Computed values

Ga in #166, treated as non-magnetic by r²SCAN -> V/N 19.1 A^3/atom; vs measured: Ga (Cmcm): volume = 18.63 Å³/atom (220 K, diffraction)
SbSe₄Si in #12, treated as non-magnetic by r²SCAN+rVV10 -> mass density 3.88 g/cc, cohesive energy of the solid 3.34 eV atom⁻¹
CsNa₃S₁₀(010) in #14 by r²SCAN -> IP 4.66 eV
CF₇Y in #4 by r²SCAN+rVV10 -> magnetization M 0.00 μB per atom
Ni₂Pd₆Te in #139 by r²SCAN -> V/N 15.2 A^3/atom
Au₃Os₅Ta₁₂W₁₂ in #204 by r²SCAN -> ΔEf -0.06 eV atom⁻¹
P₂Ru₂Se in #164 by r²SCAN+rVV10 -> mass density 7.18 g/cc, decomposition energy (negative if stable) 335 meV atom⁻¹, cohesive energy of the solid 4.98 eV atom⁻¹, total DOS at the Fermi energy 0.32 per eV per atom
MgV2O3 in I4/mmm by r²SCAN+U -> incompressibility 180 GPa
Bi2Ge2S5 in Pnma by r²SCAN+rVV10 -> mass density 5.85 g/cc, decomposition energy (negative if stable) 31 meV atom⁻¹, cohesive energy of the solid 3.53 eV atom⁻¹
Ni2V2O7 in C2/c by r²SCAN+U -> calculated band-gap energy 2.68 eV
CuIn₅Sr in #107 by r²SCAN -> V/N 25.6 A^3/atom
BIrMn(11-20) in #189 by r²SCAN -> surface formation energy 2.12 J/m²
C₃GaMn₂Ti₂(10-10) in #194 by r²SCAN -> vacuum work function 4.22 eV
IrMnRuSi in #216 by r²SCAN (remark: the crystal is unstable) -> energy required to release solid manganese 0.45 eV per Mn atom
Fe₁₃Si₂(1-21) in #2 by r²SCAN -> surface formation energy 2.38 J/m²
CrFe3As3 in C2/m by r²SCAN+rVV10 -> mass density 7.15 g/cc, decomposition energy (negative if stable) 70 meV atom⁻¹, cohesive energy of the solid 4.08 eV atom⁻¹, total DOS at the Fermi energy 0.44 per eV per atom
HfN₃Ta in #62 by r²SCAN -> modulus of rigidity (G) 149.2 GPa, tensile modulus 381 GPa
BaTe₆WY₂ in #11 by r²SCAN -> calculated band-gap energy 0.00 eV
RbMgScS3 in Cmcm by r²SCAN+rVV10 -> mass density 2.85 g/cc, decomposition energy (negative if stable) 67 meV atom⁻¹, cohesive energy of the solid 4.52 eV atom⁻¹
Au₃O₃Y in #12 by r²SCAN -> mass density 11.37 g/cc, decomposition energy (negative if stable) 85 meV atom⁻¹, cohesive energy of the solid 4.67 eV atom⁻¹, total DOS at the Fermi energy 0.17 per eV per atom
CoSnZn₂ in #136 by PBEsol -> mass density 7.68 g/cc, decomposition energy (negative if stable) 97 meV atom⁻¹, total DOS at the Fermi energy 0.33 per eV per atom
GeNbNi in #62 by r²SCAN -> ΔEf -0.53 eV atom⁻¹
P₂S₇ in #14 by r²SCAN+rVV10 -> incompressibility 12 GPa
MgV2TcO6 in R3 by r²SCAN -> ΔEf -2.41 eV atom⁻¹